Sr24CrW7O48 (space group P-1); r2SCANh; volume per atom: 14.1 Å³ per atom
Y5Ge4 (space group Cmce); DFT-r2SCAN; volume per atom: 24.4 Å³ per atom; vs experiment: Y5Ge4 (Pnma): volume = 24.04 Å³/atom (298 K, diffraction)
ordered ScTe0.5S0.5 (space group R-3m); r2SCAN+rVV10; volume per atom: 21.1 Å³ per atom
Cs2CoO3 (space group Cmce); DFT-HSE06; calculated smallest direct band-gap energy Eg,dir: 3.09 eV
Zr5Sb3S (space group P63/mcm); DFT-PBEsol; volume per atom: 20.3 Å³ per atom
Sr2BiV3O11 (space group P-1); DFT-r2SCAN; ρ: 4.82 g/cc; energy above the lowest-energy combination of other phases: -1 meV per atom; E_coh: 5.72 eV atom⁻¹
Y3HgSe2 (space group Immm); r2SCAN+rVV10; ρ: 6.90 g/cc; energy above the lowest-energy combination of other phases: 16 meV per atom; E_coh: 4.77 eV atom⁻¹; N(EF): 0.36 per eV per atom
Zr4CuAl(211) (space group I422); DFT-r2SCAN; surface energy σ: 1.78 J m⁻²
Sr7Cu16CoO24 (space group P1); r2SCAN+U; volume per atom: 13.0 Å³ per atom
Ba2U2O7 (space group Imma); DFT-r2SCAN; heat of formation: -3.55 eV atom⁻¹; vs experiment: Ba2U2O7 (phase not stated): formation enthalpy = -3740 kJ/mol (298.15 K, solution calorimetry)
MgHf2N3 (space group Pnma); DFT-r2SCAN; magnetic moment per atom: 0.00 μB/atom
Ca2ScO3(001) (space group Immm); r2SCAN+rVV10; E_vac − EF: 3.46 eV
BaMg2Sb2(20-21) (space group P-3m1); DFT-r2SCAN; surface energy σ: 0.53 J m⁻²
lead(II) oxalate (PbC2O4) (space group P-1); a fit to the RPA's screening (on r2SCAN's bands); screening parameter: 1.34 Å⁻¹
Sc5TlGa2 (space group I4/mcm); r2SCAN+rVV10; shear elastic modulus: 52 GPa; tensile modulus: 128 GPa
MnBe2Si(110) (space group I-4m2); DFT-r2SCAN; E_vac − EF: 4.59 eV
Sr2Mg2P3 (space group C2/m); DFT-HSE06; calculated bandgap energy: 1.10 eV
La4Mg3Al (space group R-3m); DFT-r2SCAN; volume per atom: 30.3 Å³ per atom
D022-Mn3Ge(100) (space group I4/mmm); DFT-r2SCAN; surface energy σ: 1.56 J m⁻²
Ca3Pt2Ga (space group Fd-3m); DFT-r2SCAN; shear elastic modulus: 32 GPa; tensile modulus: 84 GPa
PrEuRuH6 (space group F-43m); DFT-r2SCAN; heat of formation: -0.62 eV atom⁻¹
Ti3ZnN (space group Cmcm), O_i defect; DFT-r2SCAN; interstitial oxygen binding energy: 4.10 eV; change in cell volume induced by one extra oxygen atom: 6.5 Å3; total magnetic moment of the cell with one extra O atom relative to the pristine cell: 0.00 μB
Cd3UO6 (space group P21/c), neutral V_O defect; DFT-r2SCAN; ΔM_tot per vacancy: 0.00 μB
Nb2Co3Ge (space group P63/mmc); r2SCAN+rVV10; magnetic moment per atom: 1.06 μB/atom